Simulation summary

With r²SCAN, we obtain for a neutral H interstitial in In4AsSb3 in Pmm2 (32-atom cell, from the pure elements) a formation energy of 1.50 eV.
Calculations on Zn₃TeSe₂ in No. 24 with PBEsol+D3 yield a calculated band gap of 0.78 eV.
With EV93, we obtain for the (100) surface of HfNb4N5 in I4/m (3.5 Å film) a work function of 2.87 eV.
Calculations on Mo on the Sr site in tetragonal STO in No. 140 (1 of 8 replaced) with GGA-PBEsol yield a substitution energy of 7.94 eV.
Calculations on the (112̄0) surface of WB₂ (tungsten diboride) in No. 166 (film thickness 11.7 Å) with HSE (remark: doubtful: it includes the strain energy of another functional's geometry) yield a surface energy of 3.70 J/m2.
Calculations on an isolated sheet of FeWO₄Cl in No. 129 (2 ML) with rVV10 (remark: not the ground state) yield a mean electron effective mass of 1.36 m_e.
With optB88-vdW, we obtain for the (100) surface of Hf₄Ru₃Ir in No. 139 (film thickness 11.4 Å) a calculated band gap of 0.00 eV.
Calculations on Se on the O site (next to 1 Ir) in Ba₂IrO₄ in No. 139 (1 of 20 replaced) with optB86b-vdW yield a density of states within about 0.4 eV of the Fermi level of 0.510 states/eV per atom.
Calculations on an isolated sheet of HfSSe with HSE yield an ionization energy of 6.42 eV.
With GGA-PBEsol, we obtain for MgPb3S4 in R-3m a shear modulus (Hill average) of 31.89 GPa, a Young's modulus (Hill average) of 82.03 GPa, an elastic constant C11 of 98.14 GPa, an elastic constant C12 of 41.58 GPa and an elastic constant C13 of 49.27 GPa.
With HSE, we obtain for the (100) surface of FePd2Ni6 in C2/m (10.2 Å film) a calculated band gap of 0.00 eV.
With rev-vdW-DF2, we obtain for the (101̄0) surface of Mg₃PdGa₂Al₃ in No. 189 (film thickness 11.9 Å) (remark: doubtful) a work function of 4.16 eV.
With DFT-LDA, we obtain for Bi on the Ge site (site 1 of 8) in Ge₈SSe₆Te in No. 6 (1 of 16 replaced) a calculated widest gap near the Fermi level of 0.464 eV and a calculated gap between filled and empty levels of 0.000 eV.
Calculations on MgAg2I4 in I-42m with GFN1-xTB (tight binding) yield a volume of 36.8 Å³/atom.
With vdW-DF-cx, we obtain for TiMo₂Al in No. 216 a density of states within about 0.2 eV of the Fermi level of 1.070 states/eV per atom and a mean Fermi velocity of 2.452 10⁵ m/s.
With r²SCAN, we obtain for the (110) surface of MnFe₄Al₃ in No. 123 (film thickness 4.0 Å) a density of states within about 0.2 eV of the Fermi level of 0.403 states/eV per atom, a spin polarisation near the Fermi level of -13.62 % and a largest spin moment on one atom of 4.186 μB.
With PET-MAD-S 1.6 (machine-learned potential), we obtain for Zr₅Se₄ in No. 87 a volume of 22.4 Å³/atom.
With HISS, we obtain for Hg4Zn3Te7 in Cm a calculated widest gap near the Fermi level of 0.785 eV and a calculated gap between filled and empty levels of 0.785 eV.
With HSE, we obtain for Zr on the Y site in Y₂Pt₉Sb in No. 123 (1 of 4 replaced) a density of states within about 0.4 eV of the Fermi level of 0.331 states/eV per atom.
With GW (G0W0 from PBE), we obtain for TlAlI₄ in No. 14 a calculated widest gap near the Fermi level of 5.124 eV and a calculated gap between filled and empty levels of 5.124 eV.
Calculations on PtNiS₄ in No. 10 with rev-vdW-DF2 yield a calculated band gap of 0.00 eV.
Calculations on FePd3Cu in Cmcm with PBEsol+SOC yield a net magnetic moment of 0.79 μB/atom.
Calculations on Br on the Se site in Sc₄As₃Se in No. 221 (1 of 4 replaced) with GGA-PBEsol yield a density of states within about 0.4 eV of the Fermi level of 0.277 states/eV per atom.
With PBEsol+DMFT, we obtain for SrLaCoH₆ in No. 216 a largest lasting moment of a d shell in the paramagnet of 0.562 μB, a largest instantaneous moment of a d shell of 1.364 μB and a mass enhancement of the quasiparticles of 1.725.
Calculations on BiInO₃ (bismuth indate) in No. 33 with r2SCAN-L yield a median energy of the optical transitions of 6.013 eV.
With HSE, we obtain for the (001) surface of Ca₂Ni in No. 63 (film thickness 4.0 Å) a calculated band gap of 0.00 eV.
With HISS, we obtain for LaYS3 in P21/m a calculated band gap of 2.10 eV.
Calculations on MoPt3Cu2 in P4/mmm with optB88-vdW (remark: doubtful: it includes the strain energy of another functional's geometry) yield a formation energy of -0.22 eV/atom.
With r2SCAN+rVV10, we obtain for LiTa3O8 in P21/c a volume of 11.3 Å³/atom. When LiTa3O8 (C2/c) is measured, the volume is 11.41 Å³/atom (diffraction).
Calculations on a neutral Pd vacancy (site 3 of 4) in V₂Pd₉Bi in No. 123 (24-atom supercell, elemental reference states) with GGA-PBEsol yield a formation energy of 2.04 eV.
With HSEsol, we obtain for MgCu₂ in No. 194 a density of states within about 0.4 eV of the Fermi level of 0.290 states/eV per atom.
With HSE, we obtain for KTeOF₃ in No. 4 a lattice constant a of 6.149 Å, a lattice constant b of 4.867 Å and a lattice constant c of 7.900 Å.